Computed values

Compound, Space group, Case, Theory, Remark, Result, measured
Al₃N₂As, Cmc2₁, "+2.25% biaxial strain parallel to (001), zero out-of-plane strain", HSE06, -, "computed smallest direct gap 2.866 eV; hole mass (harmonic mean over directions) 0.936 m_e; energy relative to the unstrained cell 15.07 meV/atom; mean in-plane stress, positive in tension 7.725 GPa", -
TiGaF6, R-3, -, SevenNet-0 (machine-learned potential), without LO-TO splitting, highest zone-center phonon 540 cm-1, -
AlPt₂Ti, P4/mmm, -, LDA, doubtful: it includes the strain energy of another functional's geometry, formation energy -0.98 eV/atom, -
NiMn₂PdPt₂Co₂, C2/m, -, N12, -, magnetic moment 1.47 μB/atom, -
MnNaKCl₆, C2, ↑↑↓, PBE0, -, largest spin moment on one atom 3.068 μB; energy relative to the parallel start 0.179 meV per Mn atom, -
Ge₄Si₇C, P3m1, (0001)-plane biaxial strain: -0.75%, PET-MAD-S 1.6 (machine-learned potential), -, "energy relative to the unstrained cell 1.345 meV/atom; mean in-plane stress, positive in tension -1.508 GPa", -
Al₆NbTi, Cmmm, -, PET-OMAD-S (machine-learned potential), -, volume 15.6 Å³/atom, -
wurtzite LiBr, -, pressurized to 1.5 GPa, GW (G0W0@PBE), -, computed smallest direct gap 7.523 eV, LiBr (Fm-3m) at ambient pressure: band gap = 7.6 eV
NbZr₄CN₄, R3m, (0001)-plane biaxial strain: +2.4%, r2SCAN, -, "energy relative to the unstrained cell 21.01 meV/atom; mean in-plane stress, positive in tension 11.34 GPa", -
Nb₅Te₂, I4/mmm, -, rev-vdW-DF2, -, density of states within about 0.2 eV of the Fermi level 0.872 states/eV per atom, -
SrCr2O5, P21/m, -, PBEsol, -, formation energy -2.20 eV/atom, -
B2 CoSi, -, under uniaxial strain of +1.6% in the [001] direction, N12, -, volume 10.7 Å³/atom, -